Task: estimate the r2SCAN meta-GGA result for ZrPtGa (P-62c).
Answer: D_calc 11.23 g cm⁻³, formation energy ΔEcp relative to the most competing phases -86 meV/atom, E_coh 5.82 eV atom⁻¹ and DOS(EF) 0.36 per eV per atom

Q: What does DD-RSH-CAM with spin-orbit coupling give for HgZn4Se4S (Imm2)?
A: The calculated Eg^dir − Eg (DD-RSH-CAM) is 0.00 eV.

Task: estimate the r2SCAN meta-GGA result for Ni2SiO4 (Pnma).
Answer: maximum magnetic moment on an individual atom 1.67 Bohr magnetons, Js 0.00 T and min(E_non-FM) − EFM -7 meV per magnetic atom
Experimentally, it has an ordered moment of 2.03 μB (for Ni, 2 K, neutron powder diffraction).

Task: estimate the DD-r2SCANH with spin-orbit coupling result for MgHgTe2 (R3m).
Answer: calculated VBM–CBM gap 0.9 eV

Task: estimate the DD-RSH-CAM with spin-orbit coupling result for inverse spinel Zn2SnO4 (Imma).
Answer: calculated VBM–CBM gap 4.3 eV

Task: estimate the r2SCAN meta-GGA result for the (301) surface of SrAg9Ga2 (I41/amd).
Answer: surface energy σ 0.9 J m-2

Task: estimate the r2SCAN meta-GGA result for SiN2 (Pa-3).
Answer: bulk modulus B 351 GPa
Measurements on it find a bulk modulus of 354 GPa.

Q: What does HSE06 hybrid DFT give for Ag2CdSnSeS3 (Cm)?
A: The calculated VBM–CBM gap is 1.1 eV.

Task: estimate the r2SCAN meta-GGA result for the (011) surface plane of MnP-type VAs.
Answer: work function 4.8 eV

Q: What does DD-r2SCANH give for epsilon-VO(PO4) (Cc)?
A: The calculated VBM–CBM gap is 4.2 eV.

Q: What does r2SCAN+rVV10 with the RPA's correction give for FeB-type TiSi?
A: The RPA-corrected average energy of a set of vacancies is 2.19 eV.

Task: estimate the HSE06, as a correction to r2SCAN+rVV10 result for the (110) surface plane of BeTe (F-43m) (atoms: as cut, against: water).
Answer: ionisation potential at the HSE06 level 5.25 eV and electron affinity (EA) from the HSE06 hybrid functional 2.58 eV

Q: What does r2SCAN meta-GGA give for the (100) surface of antiperovskite La3InN (Pm-3m)?
A: The surface energy σ is 0.9 J m-2.

Q: What does r2SCAN meta-GGA give for interstitial Be in monoclinic Nb6C5 (C2/m)?
A: The binding energy of a single interstitial Be atom is -1.57 eV, the relaxation volume Ω_rel of an interstitial beryllium atom is 5.2 Å3 and the change in total magnetization of the cell upon insertion of one Be atom is 0.00 Bohr magnetons.

Task: estimate the r2SCAN+U+rVV10 result for orthorhombic perovskite TbFeO3.
Answer: bulk modulus B 201 GPa
Experimentally, TbFeO3 (Pnma) has a bulk modulus of 181 GPa (orthorhombic perovskite, powder, synchrotron XRD in diamond anvil cell).

Q: What does r2SCAN meta-GGA give for Li3UO4 (I4/mmm)?
A: The maximum magnetic moment on an individual atom is 0.83 Bohr magnetons, the Js is 0.00 T and the min(E_non-FM) − EFM is -5 meV per magnetic atom.